* fcc cobalt: revPBE elastic constant C12 161.3 GPa, elastic constant C44 136.9 GPa, largest spin moment on one atom 1.678 μB, Poisson's ratio (Hill average) 0.293, longitudinal speed of sound in a polycrystal 6.076 km/s, transverse speed of sound in a polycrystal 3.289 km/s [measured: C12 160 GPa (298 K), C44 92 GPa (298 K), Poisson's ratio 0.337 (β (fcc), 298 K); Co (P63/mmc): transverse speed of sound 3.1 km/s (293 K); Co (cubic close-packed (fcc), nanocrystalline, Fm-3m): ordered moment 1.8 μB (film, 21.6 nm, for Co, 300 K, SQUID magnetometry); Co (fcc + hcp): longitudinal speed of sound 5.749 km/s (polycrystal, cast, mixed 33% fcc and 67% hcp)]
* Ni [Fm-3m]: DFT (PBE) elastic constant C12 158.7 GPa, elastic constant C44 129.9 GPa, largest spin moment on one atom 0.627 μB, Poisson's ratio (Hill average) 0.295, longitudinal speed of sound in a polycrystal 5.997 km/s, transverse speed of sound in a polycrystal 3.236 km/s [measured: C12 147.3 GPa (cubic, single crystal, 298 K), C44 131.7 GPa (0 K), ordered moment 0.6 μB (for Ni, reduced to saturation at 0 K), Poisson's ratio 0.31 (293 K), longitudinal speed of sound 5810 m/s (fcc, 293 K), transverse speed of sound 2.96 km/s (polycrystal, 293 K)]
* fcc Fe [Fm-3m]: DFT (PBE) (remark: not the ground state) elastic constant C12 148.8 GPa, elastic constant C44 180.4 GPa, largest spin moment on one atom 1.034 μB, Poisson's ratio (Hill average) 0.231, longitudinal speed of sound in a polycrystal 6.701 km/s, transverse speed of sound in a polycrystal 3.964 km/s [measured: C12 122 GPa (γ (fcc), single crystal, 1428 K, adiabatic, approximate), C44 77 GPa (γ (fcc), single crystal, 1428 K, adiabatic, approximate), ordered moment 0.7 μB (fcc, for Fe, metastable fcc phase); Fe (Im-3m): transverse speed of sound 3225 m/s (polycrystal, soft iron); Fe (cubic): longitudinal speed of sound 5.936 km/s (0 K); Fe (α, bcc, Im-3m): Poisson's ratio 0.28]